{"compound": "indium monosulfide", "space_group": "#221", "experimental value": "InS (Pnnm): volume = 23.29 Å³/atom (diffraction)", "method": "DFT (PBEsol)", "volume per atom [Å³/atom]": 19.8}
{"compound": "Mg2HfZrN4", "space_group": "#10", "system": "under biaxial strain of -1% in the (001) plane", "method": "rev-vdW-DF2", "mh* (harmonic average over directions) [m_0]": 0.500}
{"compound": "Cd4Cu2S5O", "space_group": "#12", "system": "external pressure of 2.5 GPa", "method": "DFT (PBEsol)", "density of states N(E) averaged over approximately EF ± 0.4 eV [states/eV per atom]": 0.258}
{"compound": "CH7P7O4", "space_group": "#7", "system": "+2% equibiaxial strain in (100), other strain components zero", "method": "rVV10", "remark": "doubtful", "mh* (harmonic average over directions) [m_0]": 1.133}